Simulation summary

ordered In0.875Al0.125N (Cm) / r²SCAN / lattice constant a: 11.27 Å / lattice constant b: 6.975 Å / lattice constant c: 8.253 Å
hcp Ag (10-10) surface, 7.4 Å film / WC (remark: doubtful: it includes the strain energy of another functional's geometry) / surface energy: 1.02 J/m² [expt.: Ag (Fm-3m): mean surface energy 1.14 J/m²]
hexagonal ReB2 (P63/mmc), P substituting for B, 6.25% P / LDA / density of states within about 0.4 eV of the Fermi level: 0.166 states/eV per atom
ordered W0.5Mo0.5Se2 (P-6m2), As on the Se site (next to 3 W), 1 in 16 / GFN1-xTB (tight binding) (remark: doubtful: it relaxed to a cell whose proportions differ from the given one's by over 8%) / calculated widest gap near the Fermi level: 0.234 eV / calculated gap between filled and empty levels: 0.000 eV [expt.: W0.5Mo0.5Se2 (monolayer, P63/mmc): optical gap 1.65 eV (monolayer, 12 K, photoluminescence)]
BaTeS2 (P-421m) / SevenNet-0 (machine-learned potential) / formation energy: -1.06 eV per atom
hcp Ni (0001) surface (P63/mmc), 22.1 Å film / GGA-PBEsol / mean distance to the nearest neighbour: 2.441 Å / distance between the film's outermost nuclei: 20.02 Å / shortest distance between two atoms: 2.431 Å
ordered Al0.25In0.75N (Pm-3m) / GGA-PBEsol / volume: 11.7 Å³ per atom
fluorite-type TiH2 (110) surface, 10.8 Å film / BLYP / work function: 3.02 eV
HfRu, thin (110)-oriented layer, about 9 Å thick, with Zr for the outermost Hf / LDA / work function: 4.52 eV
ordered Sn0.25Ge0.125Si0.625 (Cm) / SevenNet-0 (machine-learned potential) / volume: 23.9 Å³ per atom
TaNbC2 (P4/mmm), (110) surface, 6.7 Å film / WC / density of states within about 0.2 eV of the Fermi level: 0.407 states/eV per atom
Mn3CoIr2Ge6 (Cmmm) / MACE-MPA-0 (machine-learned potential) / volume: 15.6 Å³ per atom
TiPdSi2 (010) surface (Pmn21), 5.7 Å film / GGA-PBE (remark: doubtful) / density of states within about 0.2 eV of the Fermi level: 0.549 states/eV per atom
GeSb2Te4, neutral Ge vacancy in a sheet, 28-atom cell / WC / largest spin moment on one atom: 0.002 μB
monoclinic ZrO2 (001) surface (P21/c), 8.0 Å film / HSE06@PBE / calculated band gap: 5.82 eV [expt.: bulk ZrO2 (P21/c): band gap 5.5 eV]
ordered In0.5Sc0.5N (010) surface (Cm), 5.3 Å film / r2SCAN+D3(BJ)-ATM / electron affinity: 3.24 eV